Co3IrSi4 (R3, no. 146) | SevenNet-l3i5 (machine-learned potential) | compression modulus: 221 GPa
rocksalt titanium carbide | PBEsol | elastic constant C44: 172.1 GPa | ν (Hill average): 0.215 | longitudinal wave velocity of the polycrystalline aggregate: 10.23 km/s | transverse acoustic velocity v_T in polycrystalline form: 6.159 km/s | Debye temperature from elastic wave velocities: 943.7 K; vs experiment: C44 178 GPa (single crystal, 298 K), Poisson's ratio 0.19 (face centered cubic), longitudinal speed of sound 10.12 km/s (ceramic, ultrasonic pulse-echo), transverse speed of sound 6.1 km/s (ceramic, 96% dense, pulse-echo ultrasonic), Debye temperature 845 K (calorimetric)
PdTaNbS6, ultrathin sheet | SevenNet-l3i5 (machine-learned potential) | heat of formation: -0.82 eV atom⁻¹
LaZn (Pm-3m, no. 221) | LDA | density of states within about 0.2 eV of the Fermi energy: 0.965 states/eV per atom | mean Fermi velocity ⟨v_F⟩: 4.704 10⁵ m/s | G_Hill: 27.39 GPa | Hill-averaged Young's modulus: 71.18 GPa | elastic constant C11: 78.78 GPa | elastic constant C12: 49.37 GPa
ordered Sn0.5Si0.5O2 (F-43m, no. 216) | HSE06@PBE | computed bandgap energy: 4.69 eV
CdSnO2 (P4mm, no. 99) | LDA (remark: doubtful: it relaxed to a cell whose proportions differ from the given one's by over 8%) | elastic constant C11: 43.48 GPa | elastic constant C12: 83.58 GPa | elastic constant C13: 27.36 GPa | elastic constant C33: 32.28 GPa | elastic constant C44: -21.98 GPa
VWC2 (R-3m, no. 166) | PBE | density of states within about 0.2 eV of the Fermi energy: 0.520 states/eV per atom | mean Fermi velocity ⟨v_F⟩: 5.680 10⁵ m/s
YCl3 (yttrium chloride), ultrathin sheet | HSE06@PBE | IP: 9.39 eV
MgZnSnO4 (Imma, no. 74) | rigid-ion Morse (force field) | volume: 11.4 Å³ per atom
NbAgSi2 (P4/nmm) | PET-OMAD-S (machine-learned potential) | compression modulus: 150 GPa
Mn3Ge (Pm-3n, no. 223), +2% uniaxial strain along [001] | PBEsol | magnetic moment: 0.59 Bohr magnetons per atom; vs experiment: unstrained Mn3Ge (D0_22, I4/mmm): saturation moment per atom 0.23 μB (298 K, composition Mn3.4Ge)
Ba3Ti2SnO9 (Cmmm, no. 65) | PBE (remark: without LO-TO splitting) | highest-frequency Γ mode without LO–TO splitting: 688 cm-1
chalcopyrite magnesium silicon nitride (I-42d, no. 122) | PBEsol | electron effective mass m*: 0.42 m0
rock-salt InN (Fm-3m) | LDA | compression modulus: 188 GPa; vs experiment: bulk modulus 170 GPa
Ca2TiSnO6 (Pmm2, no. 25) | rigid-ion Morse (force field) (remark: doubtful; without LO-TO splitting) | highest-frequency Γ mode without LO–TO splitting: 836 cm-1
ordered Hf0.5Zr0.5O2 (P-4m2, no. 115), +0.5% biaxial strain in the (001) plane | PBEsol | strain energy E_s: 0.887 meV per atom | average in-plane normal stress (+ tensile, − compressive): 2.920 GPa
ordered TaSi1.5Ge0.5 (Amm2, no. 38) | SCAN (remark: doubtful: it includes the strain energy of another functional's geometry) | heat of formation: -0.30 eV atom⁻¹
ordered Sn0.5Ge0.5O (P4mm, no. 99) | rev-vdW-DF2 | computed smallest direct gap: 1.994 eV
Sc5GaN6 (C2/m, no. 12) | PET-OMAD-S (machine-learned potential) | lowest optical-branch frequency at the BZ center (negative for an imaginary mode): 102.5 cm-1
SrPbP (P-6m2, no. 187) | PBE | volume: 29.9 Å³ per atom
ordered HgS0.6Se0.2Te0.2 (Imm2, no. 44) | HSE03 | computed bandgap energy: 0.00 eV
4H-SiC (P63mc), started as P63mc (form 1) | PET-OMAD-S (machine-learned potential) | E − E(R3m): 1.15 meV per atom
Sr3HfSnO7 (I4mm) | PBEsol | computed bandgap energy: 3.05 eV
Ti2HfCN2 (P3m1) | RPBE | volume: 10.7 Å³ per atom